Simulation summary

| crystal | space group | case | theory | remark | result | expt. |
|---|---|---|---|---|---|---|
| Co2PtAl | No. 47 | - | PET-OMat-S (machine-learned potential) | - | Voigt–Reuss–Hill shear modulus 73.16 GPa; VRH Young's modulus 192.4 GPa; isotropic Poisson ratio (VRH) 0.315; longitudinal sound velocity v_l (polycrystalline) 4.949 km/s; shear sound speed (polycrystalline) 2.573 km/s; Θ_D (elastic) 366.8 K | - |
| Cs2SiF6 | Fm-3m | Ge substituting for Si, 1 in 4 | r2SCAN | - | substitution energy E_sub 3.73 eV | - |
| Cd5SSe2Te2 | No. 160 | (11-20) surface, 6.7 Å film | PW91 | - | ionization potential 5.58 eV | - |
| AlCu | - | (11-20) film, about 8 Å thick ({110} on the underlying cubic axes), with Rh for the outermost Cu | PBEsol | - | average nearest-neighbor distance 2.520 angstrom; distance between the outermost atomic planes 7.036 angstrom; nearest-neighbour distance from a substitution site to the rest of the slab 2.433 angstrom | - |
| B2AsSb | No. 160 | (11-20) surface, 8.9 Å film | PBEsol | - | average nearest-neighbor distance 2.092 angstrom; film thickness measured between the outermost atomic centers 7.796 angstrom; shortest interatomic distance 2.024 angstrom | - |
| BiSb3Te3Se3 | - | isolated sheet | LDA | doubtful: it includes the strain energy of another functional's geometry | enthalpy of formation -0.14 eV/atom | - |
| face-centered cubic cobalt metal | - | (111) surface, 12.2 Å film | optB88-vdW | - | net spin moment 1.65 μ_B/atom | - |
| IrO2 | P42/mnm | (001) surface, 7.9 Å film | PBEsol | - | surface energy per unit area 2.83 J/m^2 | - |
| HfTaC2 | No. 123 | (110) surface, 9.0 Å film | PBEsol | - | surface energy per unit area 1.78 J/m^2 | - |
| IrAgTe4 | No. 14 | (010) surface, 13.2 Å film | PET-MAD-S 1.6 (machine-learned potential) | - | surface energy per unit area 0.24 J/m^2 | - |
| Ti2ReB2 | No. 127 | - | r2SCAN | - | D(E) averaged from about 0.4 eV below to about 0.4 eV above E_F 0.270 states/eV per atom | - |
| GaSc3O6 | No. 148 | neutral Sc vacancy defect (site 2 of 2), 40-atom cell | HSEsol | - | theoretical width of the largest electronic gap close to E_F 3.808 eV; theoretical HOMO-LUMO gap 1.691 eV; total spin moment per cell 3 μ_B; highest spin magnetic moment among all atomic sites 0.736 μ_B | - |
| Ga3Se2S | Cm | sheet, 1 layer | PBE+D3(BJ) | - | average nearest-neighbor distance 2.428 angstrom; distance between the outermost atomic planes 4.902 angstrom; unit cell dimension a 3.727 angstrom; lattice constant b 19.30 angstrom | - |
| Hf3TiS8 | No. 10 | isolated sheet, 2 layers | r²SCAN+D3(BJ) | - | cleavage energy E_cl 0.37 J/m^2 | - |
| Tl3InGa2C3 | P-62m | (10-10) surface, 10.7 Å film | PBEsol | - | surface energy per unit area 1.06 J/m^2 | - |
| HfSn2S6 | No. 12 | isolated sheet, 1 layer | r2SCAN | - | electron affinity χ 5.56 eV | - |
| Li2TaNbS6 | No. 146 | - | optB88-vdW | - | enthalpy of formation -1.20 eV/atom | - |
| CdZnSn2O6 | R3 | - | PBE | - | elastic stiffness constant C44 20.42 GPa; isotropic Poisson ratio (VRH) 0.367; longitudinal sound velocity v_l (polycrystalline) 5.176 km/s; shear sound speed (polycrystalline) 2.373 km/s; Θ_D (elastic) 340.9 K | - |
| MgZn4O5 | No. 160 | Ga-for-Zn substitution (site 3 of 4), 8.33% Ga | PBE | - | unit cell dimension a 3.280 angstrom; unit-cell parameter c 40.03 angstrom; average distance from the dopant site to its 4 nearest neighbors 1.912 angstrom; relative variation of the volume per atom 0.704 % | - |
| NiCoSi4 | No. 166 | neutral antisite Ni on the Co sublattice, 24-atom cell, from the pure elements | PBE | - | E_form 0.45 eV | - |
| WP | I41md | S substituting for P, 1 in 18 | PBEsol | - | D(E) averaged from about 0.4 eV below to about 0.4 eV above E_F 0.511 states/eV per atom | - |
| Ga4Bi3Sb | No. 107 | S-for-Bi substitution (site 2 of 2), 1 in 12 | PBE | - | substitution energy E_sub -0.71 eV | - |
| ThCr2Si2-type BaRu2As2 | - | (101) surface, 11.8 Å film | PBE | - | theoretical bandgap energy 0.00 eV | bulk BaRu2As2 (I4/mmm): band gap 0 eV (a metal, no gap) |
| BaCaNb2O6 | No. 38 | neutral interstitial O, 30-atom cell | PBE | - | greatest distance moved by any host atom 0.731 angstrom | - |
| Al4AsP3 | No. 6 | - | PBE | - | empirically predicted hardness H_V 6.176 GPa; longitudinal sound velocity v_l (polycrystalline) 6.961 km/s; shear sound speed (polycrystalline) 3.986 km/s; Θ_D (elastic) 468.9 K | - |
| orthorhombic magnesium silicon nitride | - | (100) surface, 5.3 Å film | PBE | - | ionization potential 4.83 eV | - |
| nickelous carbonate | No. 167 | - | PBE | not the ground state | net spin moment 0.40 μ_B/atom | - |
| lutetium(III) fluoride | No. 164 | (10-10) surface, 16.5 Å film | PW91 | - | ionization potential 8.52 eV | - |
| SnHfSi2O8 | No. 2 | - | PBE | - | mean bond length at the Hf site for 6-fold coordination 2.074 angstrom | - |
| Sn3ZnO4 | No. 25 | neutral antisite Zn on the Sn sublattice (site 2 of 2), 32-atom cell, from the pure elements | MACE-MPA-0 (machine-learned potential) | doubtful: it includes the strain energy of another functional's geometry | E_form 0.55 eV | - |
| Sn2SSe3 | No. 7 | - | r²SCAN+D3(BJ) | - | unit cell dimension a 6.168 angstrom; lattice constant b 7.572 angstrom; unit-cell parameter c 6.551 angstrom; density ρ 5.496 g/cm³; average nearest-neighbor distance 2.643 angstrom; β (conventional cell) 90.06 degrees | - |
| BiSbSe2I2 | No. 26 | isolated sheet, 1 layer | PET-OMAD-S+D3(BJ) (machine-learned potential) | - | enthalpy of formation -0.39 eV/atom | - |